First-principles data

| Crystal | Symmetry | System | Theory | Remark | Result | measured |
|---|---|---|---|---|---|---|
| TiPt4Al | F-43m | - | r2SCAN+rVV10 | - | density of states within about 0.2 eV of the Fermi energy 0.701 states/eV per atom | - |
| carbon | Ia-3 | (110)-plane biaxial strain: +2.4% | DFT (PBEsol) | - | electron band mass 0.43 m_0 | unstrained C (diamond, Fd-3m): electron mass 0.386 m_e (single crystal, conductivity, time-resolved cyclotron resonance) |
| calcium ruthenium trioxide | I4/mcm | - | SevenNet-l3i5 (machine-learned potential) | - | cell volume per atom 11.8 Å³/atom | CaRuO3 (Pnma): volume 11.29 Å³/atom (diffraction) |
| YSc2In2N5 | Imm2 | (001)-plane biaxial strain: +1% | MACE-MPA-0 (machine-learned potential) | - | cell volume per atom 12.9 Å³/atom | - |
| Au6BSi2 | P-62m | - | PET-OMat-S (machine-learned potential) | - | formation enthalpy 0.23 eV atom⁻¹ | - |
| Ga3Al2InN6 | P31m | - | PET-OMat-S (machine-learned potential) | - | min. optical phonon freq. at Γ (imag. as negative) 134.2 1/cm | - |
| SnGeSiN4 | Cm | - | DFT (PBEsol) | - | a-axis length 10.20 Å; unit cell dimension b 5.939 Å; lattice constant c 5.905 Å; density ρ 6.254 g/cm^3; nearest-neighbor distance averaged over all atoms 1.903 Å; angle β between the conventional lattice vectors a and c 125.1 deg | - |
| tin dioxide | C222_1 | - | DFT (PBE) | - | cell volume per atom 23.5 Å³/atom | SnO2 (P42/mnm): volume 11.92 Å³/atom (diffraction) |
| CoPdSi2 | P2_1 | ε_[010] = -1.5%, uniaxial | DFT (PBEsol) | - | cell volume per atom 12.1 Å³/atom | - |
| CoNiSi | P3m1 | - | DFT (PBE) | - | product of resistivity and electron mean free path, averaged over directions 11.91 10⁻¹⁶ Ω m²; product of resistivity and electron mean free path in the ab plane 10.17 10⁻¹⁶ Ω m²; ρλ figure of merit for c-axis transport 18.11 10⁻¹⁶ Ω m² | - |
| zirconium titanate | Pmn2_1 | +1.6% equibiaxial strain in (010), other strain components zero | PET-OMat-S+D3(BJ) (machine-learned potential) | - | total energy per atom referenced to zero strain 7.966 meV atom⁻¹; average in-plane stress (σ_xx + σ_yy)/2 (tensile > 0) 4.035 GPa | - |
| calcite calcium carbonate | R-3c | +1.6% equibiaxial strain in (0001), other strain components zero | DFT (PBE) | - | orientationally averaged effective hole mass (harmonic average) 2.574 m_0 | - |
| hafnium silicate | P2 | - | DFT (PBEsol) | - | a-axis length 5.580 Å; unit cell dimension b 5.763 Å; lattice constant c 9.344 Å; density ρ 4.548 g/cm^3; nearest-neighbor distance averaged over all atoms 1.709 Å; angle β between the conventional lattice vectors a and c 99.56 deg | HfSiO4 (hafnon, zircon type, I41/amd): density 7 g/cm³ |
| cubic BaZrO3 | Pm-3m | - | GW (G₀W₀@PBE) | - | computed band gap 4.58 eV | band gap 4.8 eV (cubic perovskite, powder, UV-visible spectroscopy) |
| 2H-gallium phosphide | - | - | SevenNet-0 (machine-learned potential) | - | cell volume per atom 20.9 Å³/atom | GaP (F-43m): volume 20.24 Å³/atom (diffraction) |
| InScBiI | P-6m2 | - | DFT (PBE) | - | density of states within about 0.2 eV of the Fermi energy 0.602 states/eV per atom | - |
| In2GaAlSe6 | Cm | - | DFT (PBEsol) | - | cell volume per atom 27.6 Å³/atom | - |
| Ba2TiSnO6 | P4/mmm | (100)-plane biaxial strain: -2.4% | DFT (PBEsol) | - | cell volume per atom 13.0 Å³/atom | - |
| Mg2ZnO3 | I4/mmm | (001)-plane biaxial strain: -1.6% | DFT (PBEsol) | - | electron band mass 0.29 m_0 | - |
| rock-salt ZrN | Fm-3m | - | DFT (PBEsol) | - | bulk modulus B 266 GPa | bulk modulus 216 GPa (single crystal, from measured single-crystal elastic constants) |
| Ir3NiSi4 | Pm | - | DFT (PBEsol) | - | formation enthalpy -0.71 eV atom⁻¹ | - |
| Mg2Hf3O8 | P6_3mc | - | DFT (PBE) | doubtful | orientationally averaged effective hole mass (harmonic average) 3.535 m_0 | - |
| Ca2P | R-3m | -1.5% equibiaxial strain in (0001), other strain components zero | DFT-LDA | - | density of states within about 0.2 eV of the Fermi energy 0.610 states/eV per atom; Fermi velocity averaged over the Fermi surface 2.934 10⁵ m/s; total energy per atom referenced to zero strain 3.562 meV atom⁻¹; average in-plane stress (σ_xx + σ_yy)/2 (tensile > 0) -1.280 GPa | - |
| dicalcium ruthenate | Cmce | [010] axis strained by +1.5%, remaining dimensions unchanged | DFT (PBEsol) | - | nearest-neighbor distance averaged over all atoms 2.059 Å; minimum first-shell distance around O 1.925 Å; longest O–X distance (X = first-shell neighbor) 2.257 Å | - |